Computed values

Hf1 Se6 Ti1 Zr1, sheet, both in-plane lattice constants changed by +2.4% by PBE -> calculated smallest direct gap 0.307 eV
Fe1 Mg1 O6 Ti2 (P1) by r2SCAN -> largest spin moment on one atom 3.630 μB
Au1 Zn3 (Pm-3m), same cell size and shape as AuCu3 by PET-OMAD-S (machine-learned potential) -> shear modulus (Hill average) 49.71 GPa, Young's modulus (Hill average) 138.6 GPa, elastic constant C11 252.9 GPa, elastic constant C12 200.9 GPa, elastic constant C44 76.60 GPa
S1 Se3 Sn2, sheet by HSE06 -> calculated band gap 1.67 eV
F2 Ni1 (R-3m), under 3 GPa pressure by rev-vdW-DF2 -> volume 10.9 Å³/atom [expt.: F2 Ni1 (P42/mnm) at ambient pressure: volume 11.12 Å³/atom (diffraction)]
Si6 Ti1 V1 Zr1 (P2) by PBEsol -> calculated band gap 0.00 eV
CdZnSSe (P3m1), +3% biaxial strain in the (11-20) plane by PBE -> volume 25.8 Å³/atom
Ge1 Si6 Sn5 (P3m1), under biaxial strain of -1% in the (0001) plane by PBEsol -> energy relative to the unstrained cell 2.513 meV/atom, mean in-plane stress, positive in tension -1.503 GPa
Ag1 Au1 Zn2 (Fm-3m) by PET-MAD-S 1.6 (machine-learned potential) -> lowest optical phonon at the zone centre (negative if imaginary) 90.23 cm⁻¹
O1 S3 Ti2 (Amm2), +0.8% uniaxial deformation along [010] by LDA -> calculated band gap 0.00 eV
BaPbSn2O6 (Cm) by r2SCAN -> calculated band gap 1.80 eV
As1 Ta1 (I4_1md), under biaxial strain of +1% in the (001) plane by PBEsol -> volume 17.2 Å³/atom
Ga1 N2 Sc1 (R-3m) by LDA -> formation energy -1.35 eV/atom
Co2 Mg4 O7 (Cmc2_1) by PBE+U -> formation energy -2.20 eV/atom
LiBO2 (I-42d), -0.5% uniaxial strain along [001] by GW (G0W0 from PBE) -> calculated smallest direct gap 9.995 eV [expt.: unstrained LiBO2 (P21/c): optical gap 7.56 eV (vacuum-UV transmission cutoff)]
nevskite (BiSe) by HSE06 -> calculated band gap 0.00 eV
Co2 Fe1 Pd4 (R-3m) by PET-OMat-S (machine-learned potential) (remark: without LO-TO splitting) -> highest zone-center phonon 239 cm-1
Hf1 Mo1 Se4 (P-3m1) by optB86b-vdW -> density of states within about 0.4 eV of the Fermi level 0.195 states/eV per atom
Bi1 O6 Sb1 Sr1 (P312), under 15 GPa pressure by PBE+D3 -> electron effective mass 0.39 m_e
Mo1 S2 Se2 Ta1 (P3m1), under 1.5 GPa pressure by SCAN -> density of states within about 0.2 eV of the Fermi level 0.419 states/eV per atom
rock-salt GeS (Fm-3m) by r2SCAN -> formation energy -0.15 eV/atom [expt.: GeS (Pnma): formation enthalpy -69 kJ/mol (298 K)]
Se7 Te5 (P1), under biaxial strain of -1% in the (001) plane by PBEsol -> longest distance from Se to its first shell of neighbours 2.699 Å, strain normal to the (001) plane 1.526 %
LaScO3 (P3m1) by HSEsol -> calculated band gap 5.11 eV [expt.: LaScO3 (Pnma): band gap 6.0 eV (onset of optical conductivity)]
Ag1 Au1 Ba2 Bi2 (P-6m2), -1% uniaxial deformation along [0001] by LDA -> lowest optical phonon at the zone centre (negative if imaginary) 13.34 cm⁻¹